DFT results

Cu6Sn5 (C2/c) / rVV10 / incompressibility 76 GPa [measured: bulk modulus = 84.4 GPa (ultrasonic pulse-echo)]
parascandolaite (KMgF3) / PET-MAD, Reuss's bound at 300 K, on a structure that the potential relaxed and DFT didn't / incompressibility 74 GPa [measured: bulk modulus = 75.11 GPa (perovskite, single crystal, 293 K, adiabatic, ultrasonic pulse)]
Ti2GeC MAX phase (P63/mmc) / PET-OMat, Reuss's bound at 300 K, on a structure that the potential relaxed and DFT didn't / incompressibility 144 GPa [measured: bulk modulus = 211 GPa (298 K, compression)]
bromargyrite (AgBr), structure relaxed at the r²SCAN level / RPA / incompressibility 49 GPa [measured: bulk modulus = 40.6 GPa (rock salt, 298 K, adiabatic, ultrasonic pulse)]
orthorhombic BeSiN2 (Pna21) / LAK / incompressibility 231 GPa
cubic perovskite KMnF3 (Pm-3m) / r2SCAN0 / incompressibility 74 GPa [measured: bulk modulus = 64.89 GPa (cubic perovskite, 298 K, adiabatic, from single-crystal elastic constants, ultrasonic pulse)]
Zr2InC MAX phase / HSE06+D3 / incompressibility 143 GPa [measured: bulk modulus = 127 GPa (211 MAX phase, hexagonal, powder, high-pressure XRD in DAC)]
HoVO4 (I41/amd) / MS2 / incompressibility 145 GPa [measured: bulk modulus = 143 GPa (powder, high-pressure X-ray diffraction in argon)]
hexagonal Cs2W3O9(TeO3) (P63) / BEEF-vdW / incompressibility 43 GPa
NaCl-type BaSe / LDA / incompressibility 44 GPa [measured: bulk modulus = 43 GPa (high-pressure x-ray diffraction)]
rutile-type CoF2 / MS2 / incompressibility 107 GPa [measured: bulk modulus = 104 GPa (at room temperature, by x-ray diffraction under pressure)]
titanite-type CaSi2O5 (C2/c) / AM05, Reuss's bound, as under hydrostatic pressure / incompressibility 159 GPa [measured: bulk modulus = 178.2 GPa (titanite A2/a, isothermal, A2/a phase stable above about 0.2 GPa, K' fixed at 4, high-pressure X-ray diffraction)]
NaSi3BO8 (P-1) / optB88-vdW, Reuss's bound, as under hydrostatic pressure / incompressibility 71 GPa [measured: bulk modulus = 69 GPa (reedmergnerite, single crystal, high-pressure X-ray diffraction)]
chalcopyrite-type ZnGeP2 / rev-vdW-DF2 / incompressibility 77 GPa [measured: bulk modulus = 79 GPa (energy-dispersive x-ray diffraction in a diamond anvil cell)]
cubic GdB6 (Pm-3m) / HSEsol / incompressibility 186 GPa [measured: bulk modulus = 190 GPa (single crystal, 298 K, X-ray compression)]
tetragonal BaMn2P2 (I4/mmm) / revPBE / incompressibility 50 GPa
PbBrF (P4/nmm) / PBEsol, Reuss's bound, as under hydrostatic pressure / incompressibility 44 GPa
orthorhombic BaZnF4 (Cmc21) / revPBE+D3 / incompressibility 54 GPa
chalcopyrite CuGaSe2 (I-42d) / HSE06 / incompressibility 65 GPa [measured: bulk modulus = 71 GPa (chalcopyrite)]
wurtzite ZnO (P63mc) / PBEsol / incompressibility 145 GPa [measured: bulk modulus = 143 GPa (wurtzite)]
D024 TiNi3 / PBE0 / incompressibility 216 GPa
spinel ZnFe2O4 / revPBE / incompressibility 146 GPa [measured: bulk modulus = 178 GPa (spinel, powder, 298 K, isothermal, third-order Birch-Murnaghan fit, high-pressure X-ray diffraction)]
spinel ZnCr2S4 (Fd-3m) / rVV10 / incompressibility 88 GPa [measured: bulk modulus = 96 GPa (300 K, synchrotron powder XRD in a diamond anvil cell with helium)]
cubic YB6 (Pm-3m) / PBE0 / incompressibility 182 GPa [measured: bulk modulus = 165.9 GPa (cubic CaB6-type, 300 K, synchrotron X-ray diffraction in diamond anvil cell)]
face-centered cubic Rh / r2SCAN+D3 / incompressibility 295 GPa [measured: bulk modulus = 280.1 GPa (fcc)]
scheelite-type CaMoO4 (I41/a) / r2SCAN / incompressibility 85 GPa [measured: bulk modulus = 81.5 GPa (single crystal, 298 K, Reuss value from single-crystal elastic constants)]
CsCl-type MgAg / PBEsol / incompressibility 73 GPa [measured: bulk modulus = 65.5 GPa (beta', single crystal, 300 K, from single-crystal elastic constants)]
2H-MoSe2 / rVV10 / incompressibility 49 GPa [measured: bulk modulus = 45.7 GPa]
orthorhombic BaMgF4 (Cmc21) / rVV10 / incompressibility 60 GPa [measured: bulk modulus = 60.65 GPa (orthorhombic, 293 K, adiabatic, Hill average of measured single-crystal constants, ultrasonic pulse)]
δ-WC / LDA / incompressibility 425 GPa [measured: bulk modulus = 384 GPa (WC type)]
orthorhombic Rb2CuCl4 (Cmce) / LDA / incompressibility 31 GPa
alpha-NiS (P63/mmc) / r2SCAN+rVV10 / incompressibility 117 GPa [measured: bulk modulus = 156 GPa (NiAs type, isothermal, powder XRD)]